Computed values

PtZnF$_{6}$ in R-3 (+1% [11-20] uniaxial strain, lateral dimensions fixed) was studied in HSE06@PBE, where its computed band gap equals 4.31 eV. beta-Si$_{3}$N$_{4}$ was studied in HSE06@PBE, where its computed band gap equals 5.79 eV. Measurements on Si3N4 (amorphous) find a band gap of 5.0 eV (stoichiometric). Fe$_{2}$BiLaO$_{6}$ in R3 (ε$_{biax}$ = -2% in the (0001) plane) was studied in PBE, where its computed band gap equals 0.84 eV. In the lab, unstrained Fe2BiLaO6 (orthorhombic perovskite, Pnma) shows a band gap of 2.17 eV (ceramic, UV-Vis-NIR diffuse reflectance). spinel Ga$_{2}$MgO$_{4}$ (at 6 GPa) was studied in HSE06@PBE, where its computed band gap equals 5.30 eV. Within HSE03, ordered Sn$_{0.125}$Si$_{0.875}$ in Pm (ε$_{biax}$ = +0.75% in the (100) plane) is found to have a computed band gap of 0.37 eV. Within HSE06, KBe2BO3F2 in R32 (started as C2) is found to have a computed band gap of 8.06 eV. Experimentally, it has an optical gap of 8.43 eV (UV absorption edge). Mo$_{6}$C$_{5}$ in C2/m was studied in PBEsol, where its computed band gap equals 0.00 eV. Within GW (G₀W₀@PBEsol), alpha-quartz GeO$_{2}$ is found to have a computed band gap of 6.12 eV. In the lab, it shows a band gap of 6.6 eV (hexagonal, quartz type). Within r²SCAN, ZnCaO$_{2}$ in R3m is found to have a computed band gap of 2.01 eV. YScAuGa in P-43m was studied in r²SCAN, where its computed band gap equals 0.00 eV. ZrCu$_{2}$CaS$_{4}$ in Pc was studied in PBE, where its computed band gap equals 0.85 eV. PdPtGe$_{2}$ in Pmc2$_{1}$ (ε_[001] = +2%, uniaxial) was studied in PBE, where its computed band gap equals 0.00 eV. Within GLLB-SC, Mo$_{4}$SSe$_{5}$Te$_{2}$ in P3m1 is found to have a computed band gap of 0.57 eV. Within PBEsol, zinc-blende AlSb (-3% [111] uniaxial strain, lateral dimensions fixed) is found to have a computed band gap of 0.81 eV. As measured, unstrained AlSb (zincblende, F-43m) has a band gap of 1.6 eV (0 K). Within LDA, PbCsBrCl$_{2}$ in P4/mmm is found to have a computed band gap of 1.18 eV. Experimentally, PbCsBrCl2 (alloy, Pnma) has a band gap of 2.88 eV. Within HSE06@PBE, ordered InSe$_{0.5}$S$_{0.5}$ in P3m1 is found to have a computed band gap of 1.26 eV. β-SnSe (ε$_{biax}$ = +1.6% in the (010) plane, all other strains zero) was studied in HSE06@PBE (remark: doubtful), where its computed band gap equals 0.90 eV. As measured, unstrained SnSe (orthorhombic distorted rocksalt) has a band gap of 0.9 eV. NaCl-type GaN (ε$_{biax}$ = -4.5% in the (001) plane, all other strains zero) was studied in PBE, where its computed band gap equals 0.75 eV. As measured, unstrained GaN (2H, P63mc) has a band gap of 3.4 eV. Within HSE06, ZrTiO4 in I-4m2 (+2% biaxial strain in the (001) plane) is found to have a computed band gap of 3.58 eV. When unstrained ZrTiO4 (alloy, Pbcn) is measured, the band gap is 3.65 eV (diffuse reflectance at room temperature). A free-standing 2D crystal of InBiSe$_{3}$ was studied in LDA, where its computed band gap equals 1.17 eV. Within PBE, ordered K$_{0.6}$Na$_{0.4}$Cl in Immm (ε_[010] = +1%, uniaxial) is found to have a computed band gap of 4.94 eV. Within HSE06, Sn$_{2}$WS$_{2}$Se$_{4}$ in P3m1 is found to have a computed band gap of 0.00 eV. Within r2SCAN+rVV10, FeMgK$_{2}$F$_{6}$ in C2/m is found to have a computed band gap of 1.09 eV. α-BiI (strained +2.4% in shear between [010] and [100]) was studied in optB88-vdW, where its computed band gap equals 0.68 eV. When BiI (C2/m) is measured, the band gap is 0.17 eV (roughly, a direct gap, at 80 K, by angle-resolved photoemission, on a single crystal). Within PBEsol, Ru$_{2}$CaSrO$_{6}$ in I-42m (ε_[110] = +3%, uniaxial) is found to have a computed band gap of 0.00 eV. Within GW (G₀W₀@PBE), CaS in Fm-3m (on the lattice of SrS) is found to have a computed band gap of 4.53 eV. In the lab, unstrained CaS (Fm-3m) shows a band gap of 4.4 eV (indirect). In2AlGaO6 in #8 (-3% biaxial strain parallel to (100)) was studied in PBEsol, where its computed band gap equals 2.16 eV. AlB$_{3}$N$_{4}$ in P-6m2 was studied in HSE06, where its computed band gap equals 4.35 eV. SnCd$_{3}$Te$_{4}$ in P4/mmm was studied in TPSS, where its computed band gap equals 0.00 eV. ordered Si$_{0.5}$Ge$_{0.5}$ in P-6m2 (at 2 GPa) was studied in revPBE, where its computed band gap equals 0.17 eV. Experiment gives Si0.5Ge0.5 (alloy, amorphous) an optical gap of 1.43 eV (film, hydrogenated a-Si,Ge:H, about 50 at.% Ge, magnetron sputtered, Tauc plot). Cd$_{3}$HgS$_{2}$Se$_{2}$ in Pmm2 was studied in LDA (VWN) (remark: doubtful: the gap is so narrow that the bands may be crossed or inverted), where its computed band gap equals 0.08 eV. Within PW91, Ti$_{2}$ZrPb$_{3}$O$_{9}$ in P4mm (ε_[001] = -0.5%, uniaxial) is found to have a computed band gap of 1.56 eV.